First-principles data

AuCu₂In (P3̄m1) | DFT (PBEsol) | C44 48.70 GPa | ν (Hill average) 0.397 | longitudinal wave speed c_L in a polycrystal 3.607 km s⁻¹ | transverse sound velocity v_t of the polycrystalline aggregate 1.494 km s⁻¹ | Debye temperature derived from elastic moduli 200.7 K
YScInN₃ (P3m1) | PET-MAD-S 1.6 (machine-learned potential) | C44 88.01 GPa | ν (Hill average) 0.247 | longitudinal wave speed c_L in a polycrystal 7.072 km s⁻¹ | transverse sound velocity v_t of the polycrystalline aggregate 4.100 km s⁻¹ | Debye temperature derived from elastic moduli 578.9 K
HfMoN₂ (P6̄m2) | PET-OMAD-S (machine-learned potential) | C44 127.2 GPa | ν (Hill average) 0.313 | longitudinal wave speed c_L in a polycrystal 6.118 km s⁻¹ | transverse sound velocity v_t of the polycrystalline aggregate 3.191 km s⁻¹ | Debye temperature derived from elastic moduli 485.0 K
hcp Sc (P63/mmc) | PET-OMAD-S (machine-learned potential) | C44 25.98 GPa | ν (Hill average) 0.278 | longitudinal wave speed c_L in a polycrystal 5.096 km s⁻¹ | transverse sound velocity v_t of the polycrystalline aggregate 2.826 km s⁻¹ | Debye temperature derived from elastic moduli 326.6 K; vs expt.: C44 = 27.7 GPa (295 K, measured values compiled by Hearmon), Poisson's ratio = 0.279 (hcp, α, 298 K), longitudinal speed of sound = 5.57 km/s, transverse speed of sound = 3.07 km/s (polycrystal, transducer transit time), Debye temperature = 360 K (hcp)
GaBP₂ (P3m1) | PBEsol+D3(BJ) | C44 62.25 GPa | ν (Hill average) 0.223 | estimated Vickers hardness (empirical correlation) 11.88 GPa | longitudinal wave speed c_L in a polycrystal 7.604 km s⁻¹ | transverse sound velocity v_t of the polycrystalline aggregate 4.538 km s⁻¹ | Debye temperature derived from elastic moduli 600.0 K
BeZnSeTe (P3m1) | PET-MAD-S 1.6 (machine-learned potential) | C44 28.97 GPa | ν (Hill average) 0.250 | longitudinal wave speed c_L in a polycrystal 4.486 km s⁻¹ | transverse sound velocity v_t of the polycrystalline aggregate 2.590 km s⁻¹ | Debye temperature derived from elastic moduli 302.2 K
HfWRuC (P6̄m2) | PET-MAD-S 1.6 (machine-learned potential) | C44 70.77 GPa | ν (Hill average) 0.310 | longitudinal wave speed c_L in a polycrystal 5.203 km s⁻¹ | transverse sound velocity v_t of the polycrystalline aggregate 2.728 km s⁻¹ | Debye temperature derived from elastic moduli 379.0 K
rhombohedral aluminum carbide (R3̄m), at a pressure of 5 GPa | PET-OMAD-S (machine-learned potential) | C44 105.1 GPa | ν (Hill average) 0.248 | longitudinal wave speed c_L in a polycrystal 10.28 km s⁻¹ | transverse sound velocity v_t of the polycrystalline aggregate 5.950 km s⁻¹ | Debye temperature derived from elastic moduli 880.0 K
HfZrN₂ (P6̄m2) | PET-MAD-S 1.6 (machine-learned potential) | C44 148.5 GPa | ν (Hill average) 0.194 | longitudinal wave speed c_L in a polycrystal 6.580 km s⁻¹ | transverse sound velocity v_t of the polycrystalline aggregate 4.056 km s⁻¹ | Debye temperature derived from elastic moduli 585.6 K
CaSi₂Ge₂ (P3̄m1) | MACE-MPA-0 (machine-learned potential) | C44 34.27 GPa | ν (Hill average) 0.396
rock-salt LaSe (Fm-3m) | DFT (PBE) | C44 16.70 GPa | unscreened plasma energy averaged over polarisation directions 5.320 eV | (ρλ)_avg over directions 12.03 10⁻¹⁶ Ω m² | ν (Hill average) 0.299 | longitudinal wave speed c_L in a polycrystal 4.203 km s⁻¹ | transverse sound velocity v_t of the polycrystalline aggregate 2.250 km s⁻¹
Al₄PAs₃ (I4̄2m) | GFN1-xTB (tight binding) | C44 41.80 GPa | ν (Hill average) 0.305 | estimated Vickers hardness (empirical correlation) 4.637 GPa | longitudinal wave speed c_L in a polycrystal 5.586 km s⁻¹ | transverse sound velocity v_t of the polycrystalline aggregate 2.961 km s⁻¹ | Debye temperature derived from elastic moduli 354.0 K
TaTiRu2 (P4/mmm) | MACE-MPA-0 (machine-learned potential) | C44 66.95 GPa | ν (Hill average) 0.380 | longitudinal wave speed c_L in a polycrystal 5.068 km s⁻¹ | transverse sound velocity v_t of the polycrystalline aggregate 2.231 km s⁻¹ | Debye temperature derived from elastic moduli 303.0 K
beryllium (P6₃/mmc), at a pressure of 3 GPa | PET-OMAD-S (machine-learned potential) | C44 156.4 GPa | ν (Hill average) 0.106 | longitudinal wave speed c_L in a polycrystal 12.83 km s⁻¹ | transverse sound velocity v_t of the polycrystalline aggregate 8.513 km s⁻¹ | Debye temperature derived from elastic moduli 1408 K; vs expt.: Be (P63/mmc) at ambient pressure: C44 = 162.5 GPa (single crystal, 298 K, adiabatic), Poisson's ratio = 0.08 (I-70-A optical grade), longitudinal speed of sound = 12890 m/s (293 K), transverse speed of sound = 8.71 km/s, Debye temperature = 1462 K (from elastic constants)
AuAg2In (P-3m1) | PET-MAD-S 1.6 (machine-learned potential) | C44 34.58 GPa | ν (Hill average) 0.381 | longitudinal wave speed c_L in a polycrystal 3.103 km s⁻¹ | transverse sound velocity v_t of the polycrystalline aggregate 1.362 km s⁻¹ | Debye temperature derived from elastic moduli 172.2 K
CaAlSiH (P3m1) | DFT (PBEsol) | C44 41.60 GPa | ν (Hill average) 0.207 | longitudinal wave speed c_L in a polycrystal 6.828 km s⁻¹ | transverse sound velocity v_t of the polycrystalline aggregate 4.148 km s⁻¹ | Debye temperature derived from elastic moduli 533.5 K
CsCl-type MgAg, at a pressure of 2.5 GPa | DFT (PBEsol) | C44 61.78 GPa | ν (Hill average) 0.317 | longitudinal wave speed c_L in a polycrystal 4.522 km s⁻¹ | transverse sound velocity v_t of the polycrystalline aggregate 2.339 km s⁻¹ | Debye temperature derived from elastic moduli 302.4 K; vs expt.: MgAg (beta', Pm-3m) at ambient pressure: C44 = 51.7 GPa (single crystal, 77 K)
NaNCO (R3m), (0001)-plane biaxial strain: -1% | DFT (PBEsol) | C44 -0.26 GPa | E(ε) − E(0) 0.515 meV per atom | average in-plane stress (tensile positive) -0.404 GPa
B2 PdCa | DFT (PBEsol) | C44 30.20 GPa | unscreened plasma energy averaged over polarisation directions 4.727 eV | (ρλ)_avg over directions 16.48 10⁻¹⁶ Ω m² | ν (Hill average) 0.350 | longitudinal wave speed c_L in a polycrystal 3.947 km s⁻¹ | transverse sound velocity v_t of the polycrystalline aggregate 1.896 km s⁻¹
Ti₂CuGa (P4/mmm) | PET-OMAD-S (machine-learned potential) | C44 82.64 GPa | ν (Hill average) 0.337 | longitudinal wave speed c_L in a polycrystal 5.166 km s⁻¹ | transverse sound velocity v_t of the polycrystalline aggregate 2.559 km s⁻¹ | Debye temperature derived from elastic moduli 351.2 K
Heusler HfCu2Al (Fm-3m) | DFT-LDA | C44 78.50 GPa | ν (Hill average) 0.340 | longitudinal wave speed c_L in a polycrystal 4.905 km s⁻¹ | transverse sound velocity v_t of the polycrystalline aggregate 2.417 km s⁻¹ | Debye temperature derived from elastic moduli 334.9 K
rock-salt sodium iodide | DFT (PBEsol) | C44 6.84 GPa | ν (Hill average) 0.273 | longitudinal wave speed c_L in a polycrystal 2.808 km s⁻¹ | transverse sound velocity v_t of the polycrystalline aggregate 1.568 km s⁻¹ | Debye temperature derived from elastic moduli 162.6 K; vs expt.: C44 = 7.33 GPa (single crystal, 300 K), Poisson's ratio = 0.28, longitudinal speed of sound = 2.72 km/s (298 K), transverse speed of sound = 1.518 km/s (NaCl structure, polycrystal, derived from elastic constants and density, VRH average), Debye temperature = 163 K (from elastic constants)
fcc rhenium | DFT-LDA (remark: doubtful) | C44 247.1 GPa
NbWMo₂ (Fm3̄m) | r2SCAN meta-GGA | C44 95.12 GPa | unscreened plasma energy averaged over polarisation directions 7.590 eV | (ρλ)_avg over directions 7.504 10⁻¹⁶ Ω m² | ν (Hill average) 0.305 | longitudinal wave speed c_L in a polycrystal 5.896 km s⁻¹ | transverse sound velocity v_t of the polycrystalline aggregate 3.125 km s⁻¹